First-principles data

With PBE, we obtain for substitutional In on the Ge site (site 1 of 2) in GeSi₂N₄ [Pm, monoclinic] (on 1 of 4 sublattice sites) (remark: doubtful) a substitution energy E_sub of 3.29 eV. With PBE, we obtain for Al₄As₃P [P-43m, cubic] a D_calc of 3.306 g/cm³, an average nearest-neighbor distance of 2.434 Å, a lattice parameter a of 5.674 Å, an average bond length from As to its 4 closest atoms of 2.472 Å and an average bond length from P to its 4 closest atoms of 2.411 Å. Calculations on delafossite CoPdO₂ with PBE (remark: doubtful) yield a D(E) averaged from about 0.2 eV below to about 0.2 eV above EF of 0.151 states/eV per atom. Calculations on the (10-10) face of 4H-SiC (10.7 Å thick hydrogen-passivated film) with PBE yield an electron affinity χ of 2.43 eV. Calculations on substitutional Ta on the Ti site in C54 TiSi₂ [Fddd, orthorhombic] (biaxial ε∥ = -3% on (010), doping level 1/12) with PBE yield a D(E) averaged from about 0.4 eV below to about 0.4 eV above EF of 0.327 states/eV per atom. With PET-OMat-S (machine-learned potential), we obtain for SnSi₂Ge₃ [Imm2, orthorhombic] an enthalpy of formation of 0.05 eV atom⁻¹. Calculations on the (110) face of anatase-type ZrO₂ (4.2 Å thin film) with HSE06@PBE yield a calculated direct band gap of 4.738 eV. Experimentally, bulk ZrO2 (monoclinic, P21/c) has a smallest direct gap of 5.3 eV (electron energy loss spectroscopy). Calculations on Te₄TiGeO₁₂ [P-1, triclinic] with SevenNet-0 (machine-learned potential) yield a shear modulus (VRH average) of 14.63 GPa, a Young's modulus (Voigt–Reuss–Hill average) of 36.07 GPa, an ω_max(Γ) of the simulation cell of 734.0 cm-1, an energy relative to the composition-weighted average of Te₂GeO₆ and Te₂TiO₆ in their P21/c forms of 1.059 meV per atom, a Poisson's ratio (Hill) of 0.232 and a longitudinal sound speed in the polycrystalline material of 3.023 km/s. With PBEsol, we obtain for the (11-20) face of AlIn₂AsSb₂ [P3m1, trigonal] (4.4 Å thin film) an electron affinity χ of 3.75 eV. Calculations on the (010) face of Hg₃Cd₂ZnS₃Te₃ [Cm, monoclinic] (13.0 Å thin film) with PBEsol yield an electron affinity χ of 4.76 eV. With PBE, we obtain for the (10-10) face of α-PbMgNa₂ (13.4 Å thin film) an average nearest-neighbor distance of 3.108 Å, a geometric slab thickness excluding atomic radii of 12.06 Å and a minimum atomic pair distance r_min of 2.916 Å. Calculations on the (100) face of Ge₂Si [Pmn2₁, orthorhombic] (7.8 Å thick hydrogen-passivated film) with LDA yield an excess energy per unit surface area vs. the bulk and free H₂ molecules of 0.228 J m-2.